{"compound": "Bi3SbAs2Se3Te6", "system": "sheet", "method": "DFT-r2SCAN", "remark": "doubtful", "electron affinity (EA) [eV]": 4.99}
{"compound": "CoPtGeSi", "space_group": "Pmc21", "system": "(010) face, 18.1 Å film", "method": "DFT-r2SCAN", "workfunction [eV]": 4.66}
{"compound": "In2PSb", "space_group": "P3m1", "system": "(11-20) surface, 8.9 Å film", "method": "DFT-PBE", "electron affinity (EA) [eV]": 3.96}
{"compound": "diplatinum silicide", "space_group": "I4/mmm", "system": "(100) face, 7.9 Å film", "method": "DFT-PBEsol", "workfunction [eV]": 5.30, "experiment": "Pt2Si (I4/mmm): work function = 5.17 eV (photoemission in ultrahigh vacuum)"}